Computed values

HSE06+D3 run on galena (lead(II) sulfide) finished: volume = 25.3 Å³/atom; vs measured: volume 25.86 Å³/atom (120 K, diffraction)
r2SCAN meta-GGA run on Bi7Ga2O11 (Aem2) finished: volume = 17.1 Å³/atom
r2SCAN+U run on magnesium nickel oxide Mg15Ni14O32 (R32, No. 155) finished: volume = 9.4 Å³/atom
r2SCAN+rVV10 run on Sn3IrF3 (R3m) finished: volume = 19.4 Å³/atom
r2SCAN+D4 run on HO2PY2 (Cmcm, No. 63) finished: volume = 14.7 Å³/atom
HSE06 hybrid DFT run on lanthanum silver telluride LaAgTe2 (P21/c, No. 14) finished: volume = 30.3 Å³/atom
r2SCAN meta-GGA run on lithium ruthenium oxide LiRuO3 (R3c, No. 161) finished: volume = 9.6 Å³/atom
r2SCAN+U run on copper molybdenum oxide Cu2MoO4 (Ibam, No. 72) finished: volume = 13.3 Å³/atom